crystal	space group	theory	formation energy [eV/atom]	experiment
bismuthinite (bismuth trisulfide)	-	DFT (r2SCAN)	-0.43	formation enthalpy = -143.1 kJ/mol (298 K, tabulated standard enthalpy of formation)
half-Heusler NiTiSb	-	AM05	-0.52	-
α-chromic oxide	-	PBE+U	-2.34	formation enthalpy = -1130 kJ/mol (eskolaite, 298 K)
BaV2O6·H2O	P212121	DFT-LDA	-2.48	-
hexagonal diiron phosphide	-	hybrid DFT (HSE06)	-0.26	formation enthalpy = -39 kcal/mol (298 K)
Heusler AlTiCo2	Fm-3m	DFT (PBEsol)	-0.64	formation enthalpy = -220 kJ/mol (powder, 298 K, high-temperature direct synthesis calorimetry)
thiospinel manganese thiochromite	-	optB86b-vdW	-0.76	-
Mo2BC (molybdenum boron carbide)	Cmcm	r²SCAN+rVV10	-0.30	-
A15 IrCr3	-	B3LYP	0.01	-
Cs2AgBiBr6	Fm-3m	r²SCAN-L	-1.26	-
rock-salt hafnium monocarbide	Fm-3m	BEEF-vdW, with its ensemble's spread	-0.92	formation enthalpy = -230.1 kJ/mol (298 K)
neodymium aluminum oxide perovskite	R-3c	B3LYP	-3.56	formation enthalpy = -1794.1 kJ/mol (perovskite, 298 K)